Calculated properties

MS1 gives Ca2Ta2O7 (calcium pyrotantalate) [Fd-3m] a mean atomic volume of 13.1 A^3/atom. When it is measured, the volume is 12.67 Å³/atom (diffraction).
DFT-HSE06 gives Sc6Al2NO [Fm-3m] an incompressibility of 113 GPa.
DFT-HSE06 predicts that Hf4InGaO2 [P-6m2] has a lowest zone-center optical phonon frequency (negative if imaginary) of 53.24 1/cm.
GAM predicts that Ga2AsSb [P3m1] (at 6 GPa) has a mean atomic volume of 25.4 A^3/atom.
DFT-r2SCAN predicts that In2AlN3 [P-3m1] (-2.4% biaxial strain in the (0001) plane) has a mean atomic volume of 10.8 A^3/atom.
DFT-HSE06 predicts that Zr3Ir6Fe2Co [C2/m] (remark: doubtful: the cell isn't fully relaxed) has a formation energy from the elements of -0.73 eV per atom.
DFT-r2SCAN gives AgAlO2 [P63/mmc] (+0.75% biaxial strain in the (11-20) plane) a mean atomic volume of 11.1 A^3/atom. In the lab, unstrained AgAlO2 (P63/mmc) shows a volume of 11.09 Å³/atom (diffraction).
DFT (LDA) predicts that Ti3Ni2Ga [P4/mmm] has a near-Fermi-level density of states (DOS, window half-width ≈ 0.4 eV) of 1.088 states/eV per atom.
optB88-vdW gives SrCuPtSn2 [I-4m2] (remark: doubtful: it includes the strain energy of another functional's geometry) a formation energy from the elements of -0.53 eV per atom.
DFT-HSE06 gives MoPt2 [Immm] (-0.8% biaxial strain in the (100) plane) a lowest zone-center optical phonon frequency (negative if imaginary) of 115.9 1/cm.
SCAN gives SrAu2In [R-3m] a mean atomic volume of 24.9 A^3/atom.
DFT-PBEsol gives Sr2AgAl [P4/mmm] (remark: without LO-TO splitting) a highest Γ-point phonon frequency of 176 1/cm.
HSE06+D3 predicts that ZrS2 (zirconium disulphide) [P6_3mc] (+1.2% uniaxial strain along [0001]) has a cell length a of 3.661 Å, a unit-cell parameter c of 12.28 Å, a density of 3.620 g cm⁻³, an average nearest-neighbor distance ⟨dNN⟩ of 2.557 Å, a shortest Zr–X distance (X in the first shell) of 2.556 Å and a maximum first-shell bond length around zirconium of 2.557 Å. As measured, unstrained ZrS2 (hexagonal, P-3m1) has a density of 3.82 g/cm³ (298 K).
DFT-PBEsol gives TiMoPtAl3 [Amm2] a Debye characteristic temperature from elastic data of 438.1 K.
MACE-MPA-0 (machine-learned potential) gives Y2PdN2 [I4/mmm] a mean atomic volume of 15.2 A^3/atom.
DFT-r2SCAN predicts that La6Al2O [Fm-3m] (+1.5% uniaxial strain along [110]) has a lowest zone-center optical phonon frequency (negative if imaginary) of 11.54 1/cm.